Computed values

Be12Pt (I4/mmm), neutral Be vacancy (site 1 of 3), 52-atom cell by PW91 → N(E) within ~0.4 eV of EF 0.147 states/eV per atom
orthorhombic As2 Ga2 In1 P1 (Imm2, #44), (100)-oriented surface, 4.0 Å film by PBE → IP 5.14 eV
Nb1 Rh1, (110) surface slab, about 8 Å thick by rSCAN → N(E) within ~0.2 eV of EF 1.102 states/eV per atom
monoclinic Pt1 S2 Se2 Sn1 (Pm, #6), isolated sheet, 2 layers by r2SCAN+rVV10 (remark: doubtful) → IP 5.57 eV
HfZr4TiN6 (Cm), S substituting for N (site 3 of 6), 1 in 18 by PBEsol → N(E) within ~0.4 eV of EF 0.313 states/eV per atom
Ca2Si (Fm-3m) by r²SCAN → formation energy -0.54 eV/atom [experiment: Ca2Si (Pnma): formation enthalpy -168 kJ/mol (powder, 298 K, Knudsen effusion mass spectrometry and microbalance)]
tetragonal C1 Ge2 O2 (I-4m2, #119), isolated sheet, 5 layers by SCAN → IP 7.76 eV
Ga3AsSb2 (P3m1), Ge substituting for Ga (next to 4 Sb), 1 in 12 by SevenNet-l3i5 (machine-learned potential) → substitutional energy 0.74 eV